DFT results

ZnCuPdLa [No. 160], -3.6% biaxial strain in the (11-20) plane by HSE (remark: without LO-TO splitting) => highest phonon wavenumber at q = 0 (without LO–TO splitting) 208 cm^-1
PtMnO3 [No. 148] by r²SCAN (remark: without LO-TO splitting) => highest phonon wavenumber at q = 0 (without LO–TO splitting) 594 cm^-1
Al3Pt2Ir [No. 65] by GGA-PBEsol (remark: without LO-TO splitting) => highest phonon wavenumber at q = 0 (without LO–TO splitting) 321 cm^-1
KCsS2 [No. 44] by SevenNet-0 (machine-learned potential) (remark: without LO-TO splitting) => highest phonon wavenumber at q = 0 (without LO–TO splitting) 487 cm^-1
Al2AgLiS4 [No. 82] by PET-MAD-S 1.6 (machine-learned potential) (remark: without LO-TO splitting) => highest phonon wavenumber at q = 0 (without LO–TO splitting) 433 cm^-1
InKS2 [No. 166] by SOGGA (remark: without LO-TO splitting) => highest phonon wavenumber at q = 0 (without LO–TO splitting) 284 cm^-1
CaNi2Zn2 [I4/mmm] by r²SCAN (remark: without LO-TO splitting) => highest phonon wavenumber at q = 0 (without LO–TO splitting) 250 cm^-1
Ag2HgGeS3Se [Cm] by PET-OMat-S+D3(BJ) (machine-learned potential) (remark: without LO-TO splitting) => highest phonon wavenumber at q = 0 (without LO–TO splitting) 362 cm^-1
AlReNb6 [No. 200] by PET-MAD-S 1.6 (machine-learned potential) (remark: without LO-TO splitting) => highest phonon wavenumber at q = 0 (without LO–TO splitting) 274 cm^-1
PbGe5Si2 [No. 25] by GGA-PBEsol (remark: without LO-TO splitting) => highest phonon wavenumber at q = 0 (without LO–TO splitting) 387 cm^-1
Cd3MgS3Se [No. 156], at 2 GPa by PET-MAD-S 1.6 (machine-learned potential) (remark: without LO-TO splitting) => highest phonon wavenumber at q = 0 (without LO–TO splitting) 334 cm^-1
Pb2Sn4SeTe5 [No. 156] by PET-OMat-S (machine-learned potential) (remark: without LO-TO splitting) => highest phonon wavenumber at q = 0 (without LO–TO splitting) 138 cm^-1
Sn3SrS4 [No. 166] by SevenNet-0 (machine-learned potential) (remark: without LO-TO splitting) => highest phonon wavenumber at q = 0 (without LO–TO splitting) 250 cm^-1
Ta2V [P4/nmm] by r²SCAN (remark: without LO-TO splitting) => highest phonon wavenumber at q = 0 (without LO–TO splitting) 228 cm^-1
NiPt2Si6 [No. 164] by SevenNet-l3i5 (machine-learned potential) (remark: without LO-TO splitting) => highest phonon wavenumber at q = 0 (without LO–TO splitting) 324 cm^-1
Na2KP [No. 59], -0.75% biaxial strain in the (001) plane by GGA-PBEsol (remark: without LO-TO splitting) => highest phonon wavenumber at q = 0 (without LO–TO splitting) 233 cm^-1
BaPdF6 [Fm-3m] by r²SCAN (remark: without LO-TO splitting) => highest phonon wavenumber at q = 0 (without LO–TO splitting) 602 cm^-1
Mg2Be2STe3 [No. 115] by vdW-DF3-opt1 (remark: without LO-TO splitting) => highest phonon wavenumber at q = 0 (without LO–TO splitting) 481 cm^-1
Sn2CGe [No. 160] by PET-OMAD-S (machine-learned potential) (remark: without LO-TO splitting) => highest phonon wavenumber at q = 0 (without LO–TO splitting) 566 cm^-1
Tl2Li2STe3 [No. 5], -1% biaxial strain in the (001) plane by GGA-PBEsol (remark: without LO-TO splitting) => highest phonon wavenumber at q = 0 (without LO–TO splitting) 400 cm^-1
Al2GaN3 [No. 71], at 4 GPa by GGA-PBEsol (remark: without LO-TO splitting) => highest phonon wavenumber at q = 0 (without LO–TO splitting) 659 cm^-1
Mo2W [No. 2], +1.5% biaxial strain in the (010) plane by PET-MAD-S 1.6 (machine-learned potential) (remark: without LO-TO splitting) => highest phonon wavenumber at q = 0 (without LO–TO splitting) 214 cm^-1
GaIn2As3 [No. 156], on the lattice of In2GaP3 by MACE-MPA-0 (machine-learned potential) (remark: without LO-TO splitting) => highest phonon wavenumber at q = 0 (without LO–TO splitting) 280 cm^-1
ZnAu [No. 187], on the lattice of AuAl by HSE12s (remark: without LO-TO splitting) => highest phonon wavenumber at q = 0 (without LO–TO splitting) 153 cm^-1
Sr4Te3 [R-3m], -1% uniaxial strain along [11-20] by PET-MAD-S 1.6 (machine-learned potential) (remark: without LO-TO splitting) => highest phonon wavenumber at q = 0 (without LO–TO splitting) 160 cm^-1
Cu3Cr [No. 225] by HSE (remark: not the ground state; without LO-TO splitting) => highest phonon wavenumber at q = 0 (without LO–TO splitting) 233 cm^-1
SnGe3C2 [No. 8], at 4 GPa by r²SCAN (remark: without LO-TO splitting) => highest phonon wavenumber at q = 0 (without LO–TO splitting) 995 cm^-1
Sr2TaNbF14 [Pm], +1.5% biaxial strain in the (001) plane, other dimensions held by r²SCAN (remark: without LO-TO splitting) => highest phonon wavenumber at q = 0 (without LO–TO splitting) 651 cm^-1
SnMg2SiAs4 [No. 82] by PET-OMAD-S (machine-learned potential) (remark: without LO-TO splitting) => highest phonon wavenumber at q = 0 (without LO–TO splitting) 375 cm^-1
magnesium gallium selenide [No. 111] by HSE (remark: without LO-TO splitting) => highest phonon wavenumber at q = 0 (without LO–TO splitting) 295 cm^-1
3R-silver aluminium oxide, at 6 GPa by GGA-PBEsol (remark: without LO-TO splitting) => highest phonon wavenumber at q = 0 (without LO–TO splitting) 724 cm^-1; vs expt.: AgAlO2 (3-layer polytype, R-3m) at ambient pressure: highest zone-centre phonon = 711 cm⁻¹ (powder, Raman)
cadmium hexafluorozirconate [No. 225], at 16 GPa by GGA-PBEsol (remark: without LO-TO splitting) => highest phonon wavenumber at q = 0 (without LO–TO splitting) 788 cm^-1